Computed values

[r2SCAN] Hf2Zr3C2N3 [Cm], neutral Zr-on-Hf antisite (next to 6 N), 30-atom cell: density of states within about 0.4 eV of the Fermi level = 0.222 states/eV per atom
[r²SCAN+rVV10] V2WFe [Fm-3m]: volume = 12.9 Å³/atom
[HSE06] spinel VMg2O4, Zr-for-Mg substitution, 1 in 8: density of states within about 0.4 eV of the Fermi level = 0.000 states/eV per atom, net spin moment of the cell = 6 μB, largest spin moment on one atom = 1.587 μB
[HSE06+D3] trigonal Hf3S4Se2 [P31m], 2D sheet, 2 layers: calculated band gap = 1.69 eV
[HSE06] ZrInSn [Cmcm], neutral Zr vacancy, 36-atom cell: density of states within about 0.4 eV of the Fermi level = 0.388 states/eV per atom
[HSE06] rhombohedral ordered Hf0.5Zr0.25Ti0.25N [R-3m]: density of states within about 0.4 eV of the Fermi level = 0.275 states/eV per atom
[HISS] CsSrBiBr6 [P312], (11-20) surface, 11.5 Å film: ionization energy = 7.65 eV
[HSE06] trigonal V2Ta4C3 [P3m1], neutral vanadium self-interstitial, 36-atom cell, from the pure elements (remark: doubtful: it includes the strain energy of another functional's geometry): defect formation energy = 4.62 eV
[LDA] monoclinic ordered MgGa1.5Al0.5O4 [C2/m], neutral Mg monovacancy, 28-atom cell: net spin moment of the cell = 2 μB, largest spin moment on one atom = 0.416 μB
[PBEsol] orthorhombic ZnNi8Si2 [Immm]: density of states within about 0.4 eV of the Fermi level = 0.825 states/eV per atom
[r²SCAN+D3(BJ)] ZrTiI5Br [Cm] (remark: doubtful: the k-mesh, or the interpolation on it, may be too coarse): net moment = 0.10 μB/atom
[PBEsol] M-NbGdO4: lattice constant a = 7.053 Å, lattice constant b = 11.03 Å, lattice constant c = 5.083 Å, density = 6.995 g/cm³, mean distance to the nearest neighbour = 1.957 Å, β of the conventional cell = 131.0 °; vs experimental value: b = 11.09 Å (diffraction, on the paper's own axes)
[r2SCAN] hexagonal ordered GaTe0.5Se0.5 [P6_3mc]: hole mass (harmonic mean over directions) = 0.321 m_e
[r2SCAN] CrTiCl6, 2D sheet: electron affinity = 5.16 eV
[DD-PBE0] Ti2Cl3I3 [P-62m], Br substituting for I, 1 in 9: calculated widest gap near the Fermi level = 1.860 eV, calculated gap between filled and empty levels = 1.860 eV
[TASK] monoclinic SnSSe [P2/m], 2D sheet, 1 layer: ionization energy = 6.60 eV
[r²SCAN+SOC] orthorhombic Pt2Nb [Immm], Pb-for-Nb substitution, 1 in 9 (remark: doubtful: it includes the strain energy of another functional's geometry): substitution energy = 3.30 eV
[r²SCAN+D3(BJ)] monoclinic Cd4GeSe6 [Cc], Ga-for-Cd substitution (site 2 of 4), 1 in 16 (remark: doubtful: it includes the strain energy of another functional's geometry): substitution energy = 1.11 eV
[r²SCAN+SOC] Ta4InC2As [P-6m2], neutral As vacancy, 32-atom cell, from the pure elements: defect formation energy = 2.16 eV
[PBEsol] rhombohedral AlSr [R-3m]: energy of formation = -0.17 eV/atom
[TM] hexagonal Fe3Mn [P6_3/mmc]: net moment = 2.95 μB/atom
[PBEsol] trigonal In3Cu3Ni4 [P-3m1], Au-for-Cu substitution (6-fold site), 1 in 9: density of states within about 0.4 eV of the Fermi level = 0.568 states/eV per atom
[r2SCAN] trigonal Ag3Sc2YS6 [P31m]: hole mass (harmonic mean over directions) = 0.795 m_e, shear modulus (Hill average) = 22.33 GPa, Young's modulus (Hill average) = 60.52 GPa, energy of mixing from YAgS2 and ScAgS2 in the P3m1 structure = 4.409 meV/atom, Poisson's ratio (Hill average) = 0.355, longitudinal speed of sound in a polycrystal = 4.727 km/s
[HSE06] monoclinic ordered KAlSe0.5S0.5Te [C2]: calculated band gap = 3.54 eV
[vdW-DF-C09] triclinic GaLuB2O5N [P1], close pair: calculated gap between filled and empty levels = 0.000 eV
[r2SCAN] kotulskite (PdTe), Mg-for-Pd substitution, 1 in 16: lattice constant a = 4.205 Å, lattice constant c = 5.741 Å, mean distance from the doped site to its 8 nearest neighbours = 2.890 Å, change in volume per atom = 1.175 %
[PBEsol] tetragonal Ni2NdSb2 [P4/nmm]: net moment = 0.68 μB/atom
[TASK] ZrBr2I2 [C2/c]: calculated band gap = 3.07 eV
[HSE06] tetragonal InSc [P4/mmm], neutral antisite Sc on the In sublattice, 32-atom cell, Sc-rich (remark: doubtful: it includes the strain energy of another functional's geometry): defect formation energy = -0.04 eV
[OFR2] triclinic AlIn2NP2 [P1], C-for-N substitution (next to 4 In), 1 in 4: calculated gap between filled and empty levels = 0.000 eV
[r²SCAN+SOC] tetragonal Sn2ScLa9 [P4/mmm]: density of states within about 0.4 eV of the Fermi level = 1.279 states/eV per atom
[r2SCAN] triclinic BiBaSe3 [P-1], S-for-Se substitution (5-fold site), 1 in 18: substitution energy = -0.09 eV